Benchmark for Mn5Al8 (R3m)

Lattice constant a. Calculations give 12.47 Å with GGA-PBEsol. Measurements give 12.63 Å (powder diffraction).

Lattice constant c. Calculations give 7.608 Å with GGA-PBEsol. In the lab it is 7.933 Å (powder diffraction).

Formation energy. Calculations give -0.21 eV/atom with PET-OMat-S (machine-learned potential). Experiment gives -40.8 kcal/mol, or -0.136 eV/atom (formation enthalpy, 298 K).